First-principles data

With DFT (PBE), we obtain for Pb3ZrS4Se4 (P3m1) a theoretical VBM–CBM gap of 0.00 eV.
With DFT (PBE), we obtain for bcc Pd a V/N of 15.4 Å³/atom. When Pd (Fm-3m) is measured, the volume is 14.71 Å³/atom (diffraction).
With DFT (PBE), we obtain for CrNbCSi (R3m) a total magnetic moment per atom of 0.15 Bohr magnetons per atom.
Calculations on β-BiAgSe2 with HSE06@PBE yield a theoretical Eg (direct) of 1.264 eV.